Simulation summary

Crystal & Space group & Case & Theory & Remark & Result & measured \\
\hline
Ga6Al2NP7 & R3m & Se substituting for P (site 3 of 7), 1 in 21 & r²SCAN & - & a-axis lattice constant 3.805 Å; lattice parameter c 74.48 Å; avg. dopant–NN distance (4 neighbors) 2.515 Å; volume change per atom 1.265 % & - \\
orthorhombic perovskite LaGaO$_{3}$ & - & In$_\text{Ga}$ defect, 1 out of 8 & HSE06 & - & computed width of the largest electronic gap close to E$_{F}$ 5.262 eV; computed energy gap between occupied and unoccupied states 5.262 eV & undoped LaGaO3 (Pnma): band gap = 4.4 eV \\
TaPd$_{6}$Te & P4/mmm, tetragonal & neutral C$_\text{i}$ defect, 32-atom host supercell & r²SCAN & - & mean density of states in a window of roughly ±0.4 eV centred on E$_{F}$ 0.445 states/eV per atom & - \\
AuCuIn$_{2}$Sn$_{4}$ & P3m1, trigonal & neutral In$_\text{Sn}$ defect (next to 3 Cu), 32-atom supercell, referenced to the pure elements & HSE06 & doubtful: it includes the strain energy of another functional's geometry & ΔE$_{f}$ -0.17 eV & - \\
SnSeTe & Pnma, orthorhombic & (110)-oriented surface, 7.8 Å thin film & HSEsol & doubtful: it includes the strain energy of another functional's geometry & surface energy per unit area 0.29 J/m^2 & - \\
Sr$_{2}$ScBiO$_{6}$ & R$\bar{3}$, rhombohedral & - & r²SCAN & doubtful & hole eff. mass (directional harmonic avg.) 3.251 m_0 & - \\
Sn3Ge4C & P3m1 & (11-20) surface, 6.1 Å film & HSE06 & - & work function 4.33 eV & - \\
Mo$_{3}$Ru$_{2}$Ni & P$\bar{6}$m2, hexagonal & (11$\bar{2}$0)-oriented surface, 8.2 Å thin film & r²SCAN+rVV10 & - & mean density of states in a window of roughly ±0.2 eV centred on E$_{F}$ 1.013 states/eV per atom & - \\
Rb2BaSn2Se4 & C2/m & (100) surface, 8.1 Å film & HSE06 & - & computed direct gap E$_{g}$,dir 2.157 eV & - \\
Al$_{2}$O$_{3}$ & P2$_{1}$/c, monoclinic & (001)-oriented surface, 5.0 Å thin film & r²SCAN+D3(BJ)-ATM & - & EA 2.66 eV & Al2O3 (phase not stated): electron affinity = 1 eV \\
RhCo$_{3}$Ni$_{2}$ & P3m1, trigonal & - & SevenNet-l3i5 (machine-learned potential) & - & enthalpy of formation 0.02 eV atom⁻¹ & - \\
LaHf$_{2}$Zn$_{9}$ & R$\bar{3}$m, rhombohedral & neutral V$_\text{Hf}$ defect, 36-atom host supercell & HSE06 & - & mean density of states in a window of roughly ±0.4 eV centred on E$_{F}$ 0.456 states/eV per atom & - \\
KCl & - & O$_\text{Cl}$ defect, x_O = 25% & PBEsol & - & total magnetization of the cell 1 μB; largest local magnetic moment (spin contribution) 0.543 μB & - \\
La$_{2}$Rh$_{4}$GaSn$_{3}$ & P$\bar{4}$m2, tetragonal & neutral Ga$_\text{La}$ defect, 30-atom supercell, referenced to the pure elements & PBEsol & - & ΔE$_{f}$ 2.27 eV & - \\
ordered PbS$_{0.2}$Se$_{0.4}$Te$_{0.4}$ & Imm2, orthorhombic & (100)-oriented surface, 8.8 Å thin film & PBEsol & - & EA 3.91 eV & - \\
HfO$_{2}$ & C2/m, monoclinic & (100)-oriented surface, 10.3 Å thin film & OFR2 & - & EA 2.73 eV & HfO2 (phase not stated): electron affinity = 2.7 eV \\
Yb$_{4}$Os$_{7}$Ge$_{6}$ & Im$\bar{3}$m, cubic & - & r²SCAN & - & a-axis lattice constant 8.269 Å & a = 8.288 Å (U4Re7Si6 type) \\
CsInVCl$_{6}$ & P312, trigonal & neutral v$_\text{Cl}$ defect, 27-atom host supercell & r²SCAN & not the ground state & mean outward displacement of first-shell atoms from the defect site -0.170 Å; maximum change in position of a host atom 0.764 Å & - \\
Fe$_{2}$TlSnO$_{6}$ & R3, rhombohedral & As$_\text{Sn}$ defect, 1 out of 4 & LDA & - & largest local magnetic moment (spin contribution) 3.601 μB & - \\
Ge$_{2}$Bi$_{2}$Te$_{5}$ & P1, triclinic & Br$_\text{Te}$ defect (site 10 of 10), 1 out of 20 & PET-OMAD-S (machine-learned potential) & - & substitution energy -0.49 eV & - \\
Ti$_{3}$MoCo$_{2}$Si$_{2}$Ge & Pm, monoclinic & - & BEEF-vdW & doubtful: the cell and its end members may not have kept one structure & ΔH$_{mix}$ relative to Ti$_{3}$MoCo$_{2}$Si$_{3}$ (Amm2) and Ti$_{3}$MoCo$_{2}$Ge$_{3}$ (Amm2) -16.57 meV per atom & - \\
Sr3Cu2Ge3 & Cmcm & (010) surface, 11.4 Å film & PBEsol & - & mean density of states in a window of roughly ±0.2 eV centred on E$_{F}$ 0.731 states/eV per atom & - \\
In$_{5}$NP$_{3}$As & Cm, monoclinic & (010)-oriented surface, 4.0 Å thin film & HISS & - & EA 3.43 eV & - \\
BaIr$_{4}$Ge$_{6}$ & I$\bar{4}$2m, tetragonal & neutral V$_\text{Ir}$ defect, 33-atom host supercell & r²SCAN & - & mean outward displacement of first-shell atoms from the defect site 0.060 Å; maximum change in position of a host atom 0.191 Å & - \\